Measurements on SbSeI (Pnma) find a volume of 31.15 Å³/atom (diffraction). SevenNet-0+D3(BJ) (machine-learned potential) gives SbSeI (space group Pnma) a cell volume per atom of 31 Å³/atom. PBE gives a Pb atom occupying a Ga lattice site in GaSb (space group P3m1, trigonal) (1 of 18 replaced) an a of 4.428 Å, a lattice constant c of 7.239 Å, an average distance from the dopant site to its 4 nearest neighbors of 2.944 Å and a change in average atomic volume of 2.172 %. LDA gives the ordered Sn0.5Ge0.5S (010) surface (space group Cm, monoclinic) (thickness t = 3.9 Å) an E_vac − E_CBM of 4.0 eV. PBE gives a neutral Se vacancy defect (site 2 of 5) in a sheet of Sn3SSe5 (27-atom host supercell, chemical potentials taken from the elemental phases) (remark: doubtful: it includes the strain energy of another functional's geometry) a ΔE_f of 1.4 eV. Experiment gives YCI (C2/m) a = 7.174, b = 3.866, c = 10.412 Å (diffraction structure determination, on the paper's own axes). PBE+D3(BJ) gives YCI (space group C2/m) an a of 7.191 Å, a unit cell dimension b of 3.850 Å, a lattice constant c of 10.35 Å, a crystallographic density D_x of 5.291 g/cc, an average nearest-neighbour interatomic distance of 2.244 Å and a lattice angle β of the conventional cell of 93.84 °. LDA gives TiTaRu2 (space group P4/mmm, tetragonal) (remark: doubtful: it includes the strain energy of another functional's geometry) a formation energy per atom of -0.5 eV atom⁻¹. PBE predicts that the PdSi (110) surface (space group P4/nmm, tetragonal) (thickness t = 9.6 Å) has a WF of 4.8 eV. r²SCAN+D3(BJ) gives ordered PtTe1.25S0.75 (space group P3m1, trigonal) a crystallographic density D_x of 9.418 g/cc, an average nearest-neighbour interatomic distance of 2.552 Å, an a of 7.735 Å, a lattice constant c of 5.153 Å, an average distance from S to its 3 nearest neighbors of 2.492 Å and an average distance from Te to its 3 nearest neighbors of 2.653 Å. PBEsol predicts that V substituting for Zr in HfZr2TiO8 (space group P-42m) (1 in 4) has a net spin magnetization integrated over the cell of 1 μB and a highest spin moment of any atom of 0.956 μB. PBE gives the CdGeN2 (11-20) surface (space group P3m1, trigonal) (thickness t = 6.6 Å) (remark: doubtful: it includes the strain energy of another functional's geometry) a surface energy of 0.5 J/m². r2SCAN predicts that a Sn atom occupying a Sc lattice site in TlScS2 (space group P63/mmc, hexagonal) (+1% biaxial strain in the (0001) plane, 1/8 doping) has a substitution energy of 4.8 eV. PBE predicts that a Ge atom occupying a Si lattice site (10-fold site) in Ti3NiSi4 (space group Pm, monoclinic) (25% Ge doping) has a density of states within about 0.4 eV of the Fermi energy of 0.546 states/eV per atom. When SnO2 (rutile, P42/mnm) is measured, the ionisation energy is 8.5 eV. LDA gives the scrutinyite-type SnO2 (001) surface (thickness t = 7.9 Å) an ionization potential (IP) of 7.5 eV. r2SCAN gives L12 PtAu3 (space group Pm-3m) (remark: doubtful) a density of states within about 0.4 eV of the Fermi energy of 0.413 states/eV per atom. vdW-DF-C09 predicts that a (100) film of Ba2SnPbO6 (about 9 Å thick, with Se for the outermost O) has a calculated energy band gap of 0.0 eV. PBE predicts that a Ta atom occupying a Hf lattice site (site 1 of 2) in D024 HfPd3 (space group P63/mmc, hexagonal) (25% Ta doping) has a density of states within about 0.4 eV of the Fermi energy of 0.307 states/eV per atom. PBE gives a neutral Al-on-Ga antisite (site 6 of 7) in ordered Ga0.875Al0.125P (space group P3m1, trigonal) (48-atom host supercell, chemical potentials taken from the elemental phases) (remark: doubtful: it includes the strain energy of another functional's geometry) a ΔE_f of -0.5 eV. RPBE predicts that the ordered Hg0.2Mg0.8Te (100) surface (space group I-4, tetragonal) (thickness t = 5.1 Å) (remark: doubtful: it includes the strain energy of another functional's geometry) has a surface energy of 0.4 J/m². LDA predicts that the TaW2Si6 (001) surface (space group Fmmm, orthorhombic) (thickness t = 13.8 Å) (remark: doubtful: it includes the strain energy of another functional's geometry) has a surface energy of 2.7 J/m². PBEsol gives an atomically thin sheet of ordered CrOBr0.75Cl0.25 (remark: doubtful) an E_vac − E_CBM of 4.6 eV. LDA predicts that Sb substituting for S (site 4 of 5) in Ba4Se3S5 (space group P1) (1 in 15) has a substitution energy of 1.8 eV. PBEsol predicts that the Ni3Al4 (001) surface (space group C2/m, monoclinic) (thickness t = 13.6 Å) has a density of states within about 0.2 eV of the Fermi energy of 0.507 states/eV per atom. r²SCAN+SOC gives TaGeSi (space group I4mm, tetragonal) a cell volume per atom of 15 Å³/atom. SCAN gives HfTa2Si6 (space group C222, orthorhombic) a density of states within about 0.4 eV of the Fermi energy of 0.231 states/eV per atom. PBEsol predicts that Ta3Ti (space group Fm-3m, cubic) has a density of states within about 0.4 eV of the Fermi energy of 1.602 states/eV per atom. PBE predicts that As substituting for S in a sheet of TlGaSSe (11.1% As) has a vertical height h between the lowest and highest atoms of 5.612 Å, an average distance from the dopant site to its 3 nearest neighbors of 2.493 Å and a relative variation of the area per atom of -1.287 %. PBEsol predicts that the PdFe3 (110) surface (space group Fm-3m, cubic) (thickness t = 6.2 Å) has a magnetic moment per atom of 2.2 Bohr magnetons per atom. LDA gives ordered In0.5Ga0.5Se0.5Te0.5 (space group P3m1, trigonal) a cell volume per atom of 28 Å³/atom. HSE06 gives an atomically thin sheet of ScGeBiTe4 (space group R3m, rhombohedral) (1 layer thick) a calculated minimum direct band gap of 1.270 eV. PBE gives the (11-20) surface of SrTiNi2Sb2 (space group R3m) (8.6 Å film) an ionization potential (IP) of 3.7 eV. PBE predicts that the (010) surface of GaAl5P2As4 (space group Cm) (6.0 Å film) has a surface energy of 0.8 J/m². SevenNet-l3i5 (machine-learned potential) gives the Sc4AlGaN6 (010) surface (space group C2/m, monoclinic) (thickness t = 9.2 Å) a surface energy of 2.1 J/m².